Simulation summary

In the lab, Cu2MgSiS4 (Pmn21) shows a band gap of 3.2 eV (powder, UV/Vis/NIR diffuse reflectance). We ran hybrid DFT (HSE06) on monoclinic Cu₂MgSiS₄ (No. 7) and found that its calculated smallest direct gap is 3.189 eV.

When tetragonal Cs₂CaH₄ (No. 139) is calculated with hybrid DFT (HSE06), the calculated smallest direct gap is 4.112 eV.

We ran GW (G₀W₀@HSE06) on monoclinic Ga₃PAsSb (No. 8) (same cell size and shape as Al₃PAsSb) and found that its calculated smallest direct gap is 1.435 eV.

We ran vdW-DF on tetragonal MgCd₄O₅ (No. 87) (-1% (100) biaxial strain) and found that its calculated smallest direct gap is 1.403 eV.

We ran hybrid DFT (HSE06) on Sr3PbSe4 (P4/mmm) (+0.5% biaxial strain in the (001) plane) and found that its calculated smallest direct gap is 1.804 eV.

Experimentally, unstrained GeO2 (rutile, P42/mnm) has a band gap of 4.68 eV. We ran DFT (LDA) on alpha-PbO2-type GeO₂ ([001]–[010] shear strain: +3.6%) and found that its calculated smallest direct gap is 2.066 eV.

When rhombohedral Cd₃HgSTe₃ (No. 160) is calculated with HSEsol, the calculated smallest direct gap is 0.493 eV.

When orthorhombic Al₂PSb (No. 26) (under uniaxial strain of +2.4% in the [001] direction) is calculated with HISS, the calculated smallest direct gap is 1.758 eV.